Simulation summary

Crystal, Symmetry, System, measured, Method, Remark, Result
LaYGa2, P4/mmm, -, -, HSE06 hybrid DFT, without LO-TO splitting, highest zone-center phonon 156 cm-1
InAlS3, Cc, -, -, PET-MAD-S 1.6 (machine-learned potential), -, lowest optical phonon at the zone centre (negative if imaginary) 58.40 cm⁻¹
AuCuPd2Ba4P4, "Imm2, #44", -, -, PET-OMat-S (machine-learned potential), -, bulk modulus 60 GPa
MgK2GeO4, "I-4, #82", -, -, GGA-PBEsol, -, lowest optical phonon at the zone centre (negative if imaginary) 87.38 cm⁻¹; mean electronic relative permittivity 2.854; long-wavelength refractive index (mean over directions) 1.689; birefringence (extraordinary less ordinary index) -0.010
Pt2Ni3Co, "P3m1, #156", -, -, EAM (force field), -, elastic constant C44 58.89 GPa; Poisson's ratio (Hill average) 0.352; longitudinal speed of sound in a polycrystal 4.322 km/s; transverse speed of sound in a polycrystal 2.067 km/s; elastic Debye temperature 298.8 K
Ta2HfVN4, P4mm, -, -, r2SCAN meta-GGA, -, density 12.79 g/cm³; mean distance to the nearest neighbour 2.149 Å; lattice constant a 3.060 Å; lattice constant c 8.979 Å; mean distance from the Hf site to its 6 nearest neighbours 2.211 Å
Al3As2Sb, "Imm2, #44", "biaxial ε∥ = +4.5%, (010) plane", -, GGA-PBEsol, -, lowest optical phonon at the zone centre (negative if imaginary) 75.74 cm⁻¹; mean lattice thermal conductivity at 300 K 28.68 W/(m K); mean lattice thermal conductivity at 300 K with a single isotope of each element 29.14 W/(m K)
Al2Os2LaB, "P4/mmm, #123", -, -, HISS, -, computed band gap 0.00 eV
Hf2S, P63/mmc, -1.2% biaxial strain in the (10-10) plane, -, HSE06 hybrid DFT, doubtful, density of states within about 0.2 eV of the Fermi level 0.303 states/eV per atom
copper aluminium diselenide (CuAlSe2), "P6_3/mmc, #194", -, CuAlSe2 (I-42d): volume = 21.54 Å³/atom (diffraction), GGA-PBEsol, -, volume 21.7 Å³/atom
AlGaInN3, "Cm, #8", -, -, GGA-PBEsol, -, transverse speed of sound in a polycrystal 3.923 km/s; elastic Debye temperature 564.8 K
SnPtS2Se2, C2, -, -, HSE06 hybrid DFT, -, computed smallest direct gap 0.864 eV
GaSc3N4, "Cmmm, #65", "biaxial ε∥ = -1%, (010) plane", -, N12-SX, -, computed smallest direct gap 1.567 eV
AgCaO2, "P4/mmm, #123", cell parameters taken from SrAgO2, -, r2SCAN meta-GGA, -, lowest optical phonon at the zone centre (negative if imaginary) -102.3 cm⁻¹
Ag3SO4F, P-43m, -, -, r2SCAN meta-GGA, -, computed band gap 1.22 eV
HgMg3Se4, "Pm-3m, #221", -, -, r2SCAN meta-GGA, -, density of states within about 0.4 eV of the Fermi level 0.102 states/eV per atom; highest zone-centre vibration of the computed cell 189.2 cm⁻¹; energy of mixing from MgSe and HgSe in the Fm-3m structure 32.61 meV/atom
MgGe2HgTe4, "P2/m, #10", -, -, GGA-PBEsol, -, density of states within about 0.2 eV of the Fermi level 0.273 states/eV per atom; shear modulus (Hill average) 22.72 GPa; Young's modulus (Hill average) 59.86 GPa; Poisson's ratio (Hill average) 0.317; longitudinal speed of sound in a polycrystal 3.487 km/s; transverse speed of sound in a polycrystal 1.804 km/s
Hf2CSn MAX phase, P63/mmc, -, -, DFT-LDA, -, density of states within about 0.2 eV of the Fermi level 0.383 states/eV per atom
HgPdF6, "R-3, #148", -, -, GGA-PBEsol, -, volume 14.1 Å³/atom
MoSi2-type AlAu2, -, -0.8% strain applied along the [110] axis, -, EAM (force field), without LO-TO splitting, highest zone-center phonon 223 cm-1
SrNa2Br4, "C2/m, #12", -, -, MN15-L, doubtful, hole mass (harmonic mean over directions) 2.691 m_e
BiKSe2, "R3m, #160", under an applied pressure of 1.5 GPa, "BiKSe2 (alloy, Fm-3m) at ambient pressure: band gap = 0.84 eV (diffuse reflectance)", HSE06 hybrid DFT, -, computed smallest direct gap 2.082 eV
InSc6YN8, "Cmmm, #65", -, -, r2SCAN meta-GGA, -, formation energy -1.84 eV/atom
Ni2Pt2Cr, "C2/m, #12", -, -, SevenNet-0 (machine-learned potential), not the ground state, volume 12.9 Å³/atom
CuAgLa2, "P4/mmm, #123", -, -, GGA-PBEsol, -, lowest optical phonon at the zone centre (negative if imaginary) 68.32 cm⁻¹
ruthenium monoboride (RuB), "P6_3/mmc, #194", -, -, r2SCAN meta-GGA, -, "resistivity times mean free path, ρλ (in the basal plane) 8.072 10⁻¹⁶ Ω m²; resistivity times mean free path, ρλ (along c) 45.65 10⁻¹⁶ Ω m²; energy relative to the P-6m2 structure 68.70 meV/atom"
Ba3Lu4O9, R3, -2.4% biaxial strain in the (10-10) plane, "unstrained Ba3Lu4O9 (R3): a = 6.03, c = 24.753 Å", r2SCAN meta-GGA, -, lattice constant c 24.27 Å; density 8.324 g/cm³; mean distance to the nearest neighbour 2.243 Å; shortest distance from O to its first shell of neighbours 2.131 Å; longest distance from O to its first shell of neighbours 2.356 Å; strain normal to the (10-10) plane 1.812 %
TiLiNO, "Pmmn, #59", -, -, OFR2, doubtful, electron effective mass 0.86 m_e
Ta4Hf, "C2/m, #12", -, -, GGA-PBEsol, -, lowest optical phonon at the zone centre (negative if imaginary) 54.19 cm⁻¹
Pt2MnMg, "Pmmm, #47", -, -, r2SCAN meta-GGA, -, longest distance from Mg to its first shell of neighbours 2.937 Å
HgCd3S2Te2, P3m1, -, -, MACE-MPA-0 (machine-learned potential), -, volume 31.6 Å³/atom
Al2Ga2SbAs3, Pmm2, "+1.5% biaxial strain in the (001) plane, other dimensions held", -, GGA-PBEsol, without LO-TO splitting, highest zone-center phonon 355 cm-1